Simulation summary

DFT (r2SCAN) run on ThMn7O12 (P1, #1) finished: volume per atom = 11 Å³/atom
DFT (r2SCAN) run on TiH (Cccm) finished: volume per atom = 10 Å³/atom
r2SCAN+rVV10 run on Cu2AgKTe2 (C2/m, #12) finished: volume per atom = 24 Å³/atom
DFT (r2SCAN) run on Ru3Ti3SiSb2 (P-62m, #189) finished: volume per atom = 16 Å³/atom
DFT (PBE) run on La3Fe2O10 (C2/m) finished: volume per atom = 13 Å³/atom
r2SCAN+D4 run on (C6O2Cl4)(Cl2) (C2/c) finished: volume per atom = 19 Å³/atom
DFT (r2SCAN) run on SrZr4P6O24 (R-3, #148) finished: volume per atom = 15 Å³/atom
r2SCAN+rVV10 run on RbMn4SbP2 (P4mm) finished: volume per atom = 22 Å³/atom
DFT (PBE) run on Eu4H3Cl5 (P-42m, #111) finished: volume per atom = 21 Å³/atom
DFT (r2SCAN) run on LuCmO3 (R3c) finished: volume per atom = 15 Å³/atom
DFT (PBE) run on Sc4Tm3S8 (P4/mmm, #123) finished: volume per atom = 20 Å³/atom
r2SCAN+U run on Sr2CoTiO6 (Fm-3m) finished: volume per atom = 11 Å³/atom
DFT (r2SCAN) run on NpNiBaN3 (Cmcm, #63) finished: volume per atom = 15 Å³/atom
DFT (r2SCAN) run on GaCsS2-mC16 finished: volume per atom = 32 Å³/atom; vs lab value: volume 30.83 Å³/atom (diffraction)
DFT (r2SCAN) run on ZrNi2S4 (Cmmm, #65) finished: volume per atom = 18 Å³/atom
DFT (r2SCAN) run on HfKCsO3 (Cmcm, #63) finished: volume per atom = 20 Å³/atom